r2SCAN+rVV10 predicts that Cd2 O3 Ra3 S2 [R3m] has a calculated band gap of 1.76 eV. As measured, F3 Pd1 (R-3) has an ordered moment of 1.75 μB (powder, for Pd, neutron diffraction) and a saturation moment per atom of 0.225 μB (LiSbF6 type, 4.2 K, magnetization vs 1/H). HSE06 gives F3 Pd1 [R-3] a largest atomic moment of 1.45 μB, a magnetisation of 0.22 T and a lead of parallel spins over the best other order of 2 meV per magnetic atom. r2SCAN+rVV10 gives Br8 Ca3 Te5 Y4 [C2/m] a net moment of 0.00 μB/atom. r2SCAN predicts that Ni1 Pb3 Sc5 [P6_3/mcm] has a density of 7.47 g/cm³, an energy above competing phases of 8 meV/atom, a cohesive energy of 4.26 eV/atom and a states at Fermi level of 0.70 per eV per atom.